Computed values

InGaAl5N7 in R3m
functional: DFT-PBEsol
volume: 11.3 Å³ per atom

CuFeBr2I2 in P1
functional: DFT-r2SCAN
remark: doubtful
hole mass (harmonic mean over directions): 1.834 m_e

ordered Mg₀.₅Cd₀.₂₅Zn₀.₂₅Te in Cm, No. 8, uniaxial strain ∥ [001]: -1.5%
functional: TPSSh
theoretical band gap: 2.20 eV

Zn₂SbTi₃O₈ in R-3m, No. 166, +1% biaxial strain parallel to (10-10)
functional: DFT-HSE06
density of states within about 0.4 eV of the Fermi level: 0.202 states/eV per atom

CrRhNi₂ in F222, No. 22, +2.4% (001) biaxial strain, out-of-plane dimension fixed
functional: mBEEF
net moment: 0.28 μB per atom

Pb₄H₈N₂S₂ in C2/c, No. 15
functional: M06-SX
theoretical smallest direct gap: 2.876 eV

distrontium stannate in P4₂/ncm, No. 138, +3.6% biaxial strain parallel to (001)
functional: DFT-PBEsol
theoretical band gap: 2.47 eV
expt.: unstrained Sr2SnO4 (Cmce): optical gap 4.6 eV (roughly, at an unstated temperature, by optical absorption)

ordered CdHf₀.₅Ti₀.₅O₃ in R3, No. 146, uniaxial strain ∥ [0001]: +3%
functional: N12
remark: doubtful
hole mass (harmonic mean over directions): 1.777 m_e

Y₂IrCo in P4/mmm, No. 123
functional: PET-OMat-S (machine-learned potential)
elastic constant C44: 43.96 GPa
Poisson's ratio (Hill average): 0.317
longitudinal speed of sound in a polycrystal: 4.308 km/s
transverse speed of sound in a polycrystal: 2.232 km/s
elastic Debye temperature: 275.7 K

V2WSi6 in C222, +2% uniaxial strain along [001]
functional: rMS-RPBEl
density of states within about 0.2 eV of the Fermi level: 0.501 states/eV per atom

Hf2Zr2S5Se3 in Pm, +3% shear strain between [100] and [010]
functional: rev-vdW-DF2
hole mass (harmonic mean over directions): 0.260 m_e
energy relative to the unstrained cell: 3.363 meV/atom
shear stress: 1.541 GPa

AlSiO₃ in P-31m, No. 162, +0.5% biaxial strain parallel to (0001)
functional: G0W0+BSE
binding energy of the lowest direct exciton: 1.077 eV
energy of the lowest bright exciton: 7.146 eV
refractive index at 589 nm with excitons: 1.733

TiRh₇ in Fm-3m, No. 225
functional: DFT-r2SCAN
volume: 13.8 Å³ per atom

LaRhPdSbAs in P4/nmm, No. 129
functional: r2SCAN+rVV10
density of states within about 0.2 eV of the Fermi level: 0.404 states/eV per atom

Mn3Ir in P63/mmc, at 2 GPa
functional: DFT-HSE06
density of states within about 0.2 eV of the Fermi level: 0.874 states/eV per atom

NiO2 in P42/mnm
functional: rVV10
density of states within about 0.2 eV of the Fermi level: 0.927 states/eV per atom
spin polarisation near the Fermi level: -54.84 %
largest spin moment on one atom: 0.214 μB
energy relative to the P-3m1 structure: 80.86 meV/atom